Simulation summary

Within DFT (PBE), CoPtAl2 in P4/mmm is found to have an average volume per atom of 13 Å3/atom.
Within DFT (PBEsol), LaSc2S4I in No. 123 (-3% strain along [100], no Poisson relaxation) is found to have an energy relative to the unstrained structure of 7.585 meV atom⁻¹ and an applied uniaxial stress (σ > 0 for tension) of -2.605 GPa.
monoclinic NaOH (+2.25% (010) biaxial strain) was studied in DFT (PBEsol) (remark: doubtful), where its unit cell dimension c equals 5.782 angstrom.
Within DFT (PBEsol), BaPbHf2O6 in No. 123 is found to have an average volume per atom of 14 Å3/atom.
Experiment gives unstrained Si3N4 (P31c) an optical gap of 5.6 eV (powder, diffuse reflectance edge). Within GFN1-xTB (tight binding), α-Si3N4 in P31c (-0.5% biaxial strain in the (11-20) plane) is found to have a theoretical band gap of 4.7 eV.
Within PBEsol+U, ScCu2GaO4 in No. 164 (biaxially strained by +3% in the (0001) plane, cell otherwise fixed) is found to have an electron effective mass m* of 0.41 m_e.
In experiments on unstrained K2TeO3 (P-3), the volume is 20.11 Å³/atom (diffraction). K2TeO3 in No. 147 (-3% (0001) biaxial strain) was studied in PET-OMat-S+D3(BJ) (machine-learned potential), where its average volume per atom equals 19 Å3/atom.
Nb (P = 8 GPa) was studied in DFT (PBEsol), where its density of electronic states g(E) within roughly 0.2 eV on either side of the Fermi level equals 1.427 states/eV per atom and its mean Fermi velocity ⟨v_F⟩ equals 5.920 10⁵ m/s.
Mn4SeTe3 in P4mm (-1% biaxial strain in the (001) plane) was studied in rev-vdW-DF2, where its highest spin magnetic moment among all atomic sites equals 3.524 μB, its energy relative to the unstrained structure equals 0.893 meV atom⁻¹ and its avg. in-plane stress (+ = tension) equals -0.523 GPa.
Within DFT (PBEsol), TaSbO5 in Cmmm is found to have a theoretical band gap of 0.0 eV.
Experimentally, LaAlO3 (Pm-3m) has a volume of 11.08 Å³/atom (diffraction). Within DFT (PBE), cubic LaAlO3 in No. 221 is found to have an average volume per atom of 11 Å3/atom.
Within DFT (r2SCAN), β-H2CoO2 (-0.5% (0001) biaxial strain) is found to have a spin polarization near the Fermi level of -100 % and a highest spin magnetic moment among all atomic sites of 2.704 μB.
In the lab, HoMnGe (Pnma) shows a volume of 19.36 Å³/atom (diffraction). HoMnGe in No. 62 was studied in DFT (PBE), where its average volume per atom equals 19 Å3/atom.
Within WC, Fe2PtNi in No. 10 (uniaxially strained by +3% along [010]) is found to have a net magnetic moment μ of 1.7 μB/atom.
Within SevenNet-0+D3(BJ) (machine-learned potential), BeZnSnGeP4 in I-4 (+0.75% shear strain between [001] and [110]) is found to have an energy relative to the unstrained structure of 0.114 meV atom⁻¹ and a shear component of the stress tensor of 0.255 GPa.
NbWSn2Se8 in P3m1 (at 6 GPa) was studied in DFT (PBE), where its density of electronic states g(E) within roughly 0.4 eV on either side of the Fermi level equals 0.403 states/eV per atom.
Within MACE-MPA-0 (machine-learned potential), Ga in Cmce (-1.6% uniaxial strain along [010]) is found to have an energy relative to the unstrained structure of 0.738 meV atom⁻¹ and an applied uniaxial stress (σ > 0 for tension) of -0.719 GPa.
Within rigid-ion Morse (force field), MgZn2O3 in P-3m1 is found to have an average volume per atom of 9 Å3/atom.
Within PET-OMAD-S (machine-learned potential), Mg2YCP in P4mm is found to have an incompressibility of 79 GPa.
Within mBJ, SnZnO2 in P4mm (at 0.5 GPa) is found to have a theoretical band gap of 2.2 eV.
Cs4Si3Te3 in No. 42 was studied in AM05 (remark: doubtful: it includes the strain energy of another functional's geometry), where its formation energy equals -0.3 eV per atom.
Within MACE-MPA-0 (machine-learned potential), Co2PdSi6 in No. 164 is found to have a formation energy of -0.4 eV per atom.
Within DFT (r2SCAN), Ta5W2C7 in No. 166 (+2.25% (0001) biaxial strain) is found to have a lattice strain perpendicular to the (0001) planes of -1.743 %.
Within DFT (PBE), Sc2Pt8GaSb in R3m (remark: doubtful: it includes the strain energy of another functional's geometry) is found to have a formation energy of -0.6 eV per atom.
Within hybrid DFT (HSE06), GdOBr in No. 129 (-3% (001) biaxial strain) is found to have a theoretical band gap of 5.6 eV.
Within DFT (PBEsol), TiCu in No. 166 is found to have a density of electronic states g(E) within roughly 0.2 eV on either side of the Fermi level of 1.086 states/eV per atom, a mean Fermi velocity ⟨v_F⟩ of 3.442 10⁵ m/s and a total-energy difference E − E_P-6m2 of 5.18 meV atom⁻¹.
VNbO4 in No. 65 (+1% (001) biaxial strain) was studied in DFT (r2SCAN), where its net magnetic moment μ equals 0.3 μB/atom.
Within DFT (PBEsol), cristobalite-type BAsO4 (+1% (110) biaxial strain) (remark: without LO-TO splitting) is found to have a top zone-centre optical mode of 941 1/cm.
Within DFT (PBE), 2H-SiGe (uniaxially strained by +2% along [1-100]) is found to have an average volume per atom of 22 Å3/atom.
Pt3NiSi4 in Pm was studied in DFT (PBEsol), where its density of electronic states g(E) within roughly 0.2 eV on either side of the Fermi level equals 0.265 states/eV per atom.
Within DFT (r2SCAN), La2Lu2Si3 in No. 187 (P = 1.5 GPa) is found to have a theoretical band gap of 0.0 eV.
Pb2HfTiO6 in P4/mmm was studied in SevenNet-l3i5 (machine-learned potential), where its lowest optical phonon frequency at Γ (imaginary shown as negative) equals -260.6 1/cm.